* NbTiSe3Te (P3m1), +1.5% biaxial strain in the (0001) plane: r2SCAN+rVV10 lattice parameter along the a axis 3.589 Å, c-axis lattice parameter 12.80 Å, theoretical density 5.875 g/cm3, mean nearest-neighbour distance 2.636 Å, shortest bond length from Nb to its first coordination sphere 2.599 Å, distance from Nb to its farthest first-shell neighbor 2.812 Å
* SnInLa4Ge4 (P4/m): DFT-PBE softest optical mode frequency at q = 0 (negative if unstable) 56.04 cm^-1
* AgLaOTe (P3m1): MACE-MPA-0 (machine-learned potential) (remark: without LO-TO splitting) top zone-centre optical mode 323 cm^-1
* MoTiN2 (Pmm2), (100) plane strained biaxially by +2%: DFT-r2SCAN calculated VBM–CBM gap 0.0 eV
* TiZr6Te2 (P-62m), at the lattice parameters of Zr6FeTe2: RPBE density of states within about 0.2 eV of the Fermi energy 0.776 states/eV per atom
* AlYO3 (R-3c): HSE06@PBE calculated VBM–CBM gap 7.0 eV
* α′-InAg3 (Pm-3m): DFT (LDA) (remark: doubtful) mean Fermi speed 12.41 10⁵ m/s
* GaIn5N6 (Pmm2), (001) plane strained biaxially by +1.5%: MACE-MPA-0 (machine-learned potential) volume per atom 16 Å³ per atom
* Sn2PbBaO6 (P4/mmm), under uniaxial strain of -0.5% in the [001] direction: DFT-r2SCAN ΔE vs. the undeformed cell 0.356 meV/atom, uniaxial stress (tension positive) -1.294 GPa
* Sn3PtS8 (R-3m): DFT-r2SCAN (remark: doubtful: it includes the strain energy of another functional's geometry) E_form -0.5 eV/atom
* B2 HfCo (Pm-3m): LAK (remark: not the ground state; doubtful) density of states within about 0.2 eV of the Fermi energy 0.305 states/eV per atom, largest single-site spin moment (m_max) 1.631 Bohr magnetons
* Ni3Pt (Cmmm), shear strain of +4.5% between the [010] and [100] directions: DFT-PBEsol density of states within about 0.2 eV of the Fermi energy 1.597 states/eV per atom, spin polarization P close to the Fermi level -67.57 %, largest single-site spin moment (m_max) 0.752 Bohr magnetons, ΔE vs. the undeformed cell 10.58 meV/atom, shearing stress 6.388 GPa
* HfTaS2Se2 (P3m1): PBE+D3(BJ) E_form -1.1 eV/atom
* CrLaGe3 (P6_3/mmc), (0001) plane strained biaxially by -3%: DFT-PBEsol lattice parameter along the a axis 5.942 Å, c-axis lattice parameter 5.746 Å, theoretical density 7.726 g/cm3, mean nearest-neighbour distance 2.546 Å, shortest bond length from Cr to its first coordination sphere 2.437 Å, distance from Cr to its farthest first-shell neighbor 2.437 Å [experiment: unstrained CrLaGe3 (P63/mmc): a = 6.2, c = 5.766 Å (single crystal, 295 K, single-crystal X-ray diffraction)]
* HgZn2MgSe4 (Pmm2), (001) plane strained biaxially by +0.5%: HSE06@PBE calculated VBM–CBM gap 1.5 eV
* Pd3PtSiGe3 (Pm), (001) plane strained biaxially by -2%: DFT-PBE lattice parameter along the a axis 5.674 Å, unit-cell edge length b 3.531 Å, c-axis lattice parameter 6.386 Å, theoretical density 9.868 g/cm3, mean nearest-neighbour distance 2.487 Å, shortest bond length from Ge to its first coordination sphere 2.510 Å